Q: What does HSE06 hybrid DFT give for Rb2K2CsF5 in C2/m (-2% uniaxial strain parallel to [001])?
A: The computed minimum direct band gap is 7.802 eV.

Q: What does GW (G₀W₀@r2SCAN) give for Cd2Be2S3Se in P3m1?
A: The computed minimum direct band gap is 2.298 eV.

Q: What does DD-RSH-CAM give for Al2B3N5 in R3m (-2.25% biaxial (0001) strain at constant perpendicular cell length)?
A: The computed minimum direct band gap is 5.868 eV.

Q: What does GW (G₀W₀@HSE06) give for Mg6GeO8 in Fm-3m (at 6 gigapascals)?
A: The computed minimum direct band gap is 7.832 eV.

Q: What does HSE06 hybrid DFT give for AuBa2O2F in R-3m?
A: The computed minimum direct band gap is 3.533 eV.

Task: estimate the DD-PBE0 result for HfTiGe2C4 in P3m1.
Answer: computed minimum direct band gap 1.773 eV

Q: What does HSE06 hybrid DFT give for InGaZnO4 in R3m (+1% biaxial strain in the (10-10) plane, other dimensions held)?
A: The computed minimum direct band gap is 2.835 eV.
Experiment gives unstrained InGaZnO4 (R-3m) a band gap of 3.5 eV (single crystal).

Task: estimate the CAM-B3LYP result for CuRb5Sb2 in R-3m.
Answer: computed minimum direct band gap 3.824 eV

Q: What does DFT-LDA give for AlGa3In2N6 in P3m1?
A: The computed minimum direct band gap is 0.700 eV.

Task: estimate the HSE06+D3 result for NO2 in Im-3.
Answer: computed minimum direct band gap 4.606 eV

Task: estimate the TPSS result for ilmenite SnCdO3.
Answer: computed minimum direct band gap 1.399 eV
Experimentally, it has a band gap of 3.07 eV (ilmenite).

Q: What does HSE06 hybrid DFT give for HgMg3S4 in Cmmm?
A: The computed minimum direct band gap is 1.152 eV.

Task: estimate the HSE06 hybrid DFT result for VCdAgSO3 in P1.
Answer: computed minimum direct band gap 3.243 eV and hole conductivity effective mass (directional harmonic mean) 1.543 m0

Task: estimate the r2SCAN meta-GGA result for ZnCu2SiS2Te2 in C2.
Answer: computed minimum direct band gap 1.103 eV

Task: estimate the HSE06 hybrid DFT result for RhLiNa2H6 in P-3m1 ((0001) in-plane biaxial strain of +1.6%).
Answer: computed minimum direct band gap 4.313 eV, E_strain 1.084 meV/atom and average in-plane normal stress (+ tensile, − compressive) 0.903 GPa

Task: estimate the HSE06 hybrid DFT result for HfCd2O4 in C2/m ((001) in-plane biaxial strain of +1.5%).
Answer: computed minimum direct band gap 3.188 eV, E_strain 1.746 meV/atom and average in-plane normal stress (+ tensile, − compressive) 1.223 GPa

Task: estimate the HSE06 hybrid DFT result for TlYSSe in P-6m2 (-2.4% uniaxial strain parallel to [0001]).
Answer: computed minimum direct band gap 2.920 eV, E_strain 3.339 meV/atom and uniaxial stress (+ tensile, − compressive) -1.593 GPa

Q: What does RS-DDH give for Be2SSe in I-42d (-0.8% uniaxial strain parallel to [100])?
A: The computed minimum direct band gap is 3.961 eV.

Task: estimate the HSE06 hybrid DFT result for CuPt-ordered AlGaAs2.
Answer: computed minimum direct band gap 1.764 eV

Q: What does HSE06 hybrid DFT give for PbZrCaSrO6 in R3 (uniaxial ε_[1-100] = +1.6%, ε⊥ = 0)?
A: The computed minimum direct band gap is 3.915 eV.

Q: What does HSE06 hybrid DFT give for Al2Si2O7 in C2/m?
A: The computed minimum direct band gap is 7.353 eV.

Q: What does r2SCAN meta-GGA give for Al3InPAs3 in Pmm2 (-1% uniaxial strain parallel to [010])?
A: The computed minimum direct band gap is 1.649 eV.

Q: What does HSE06 hybrid DFT give for W2InScO8 in P-3m1?
A: The computed minimum direct band gap is 4.965 eV.

Task: estimate the HSE12 result for orthorhombic HgO.
Answer: computed minimum direct band gap 3.459 eV

Task: estimate the HSEsol result for ZrKCsF6 in P312 ((10-10) in-plane biaxial strain of -1.5%).
Answer: computed minimum direct band gap 8.918 eV

Q: What does DD-r2SCANH give for ZnHgCa2Te4 in R3m?
A: The computed minimum direct band gap is 1.677 eV.

Task: estimate the vdW-DF3-opt1 result for BiSeBr in P21/m.
Answer: computed minimum direct band gap 1.548 eV
When BiSeBr (Pnma) is measured, the smallest direct gap is 1.54 eV (film, room-temperature photoluminescence peak).

Task: estimate the PBE0-1/3+SOC result for Hg3Se2Te in C2.
Answer: computed minimum direct band gap 1.854 eV

Q: What does DFT-LDA give for La2NaCsO4 in P-6m2?
A: The computed minimum direct band gap is 3.134 eV.

Q: What does mBJ give for ScInCu2O4 in P2/m (at the lattice parameters of Cu2InAlO4)?
A: The computed minimum direct band gap is 2.009 eV.

Q: What does HISS give for InSc6N7 in Immm?
A: The computed minimum direct band gap is 2.120 eV and the hole conductivity effective mass (directional harmonic mean) is 0.461 m0.

Task: estimate the HSE06 hybrid DFT result for SnPbTe2 in R3m.
Answer: computed minimum direct band gap 1.369 eV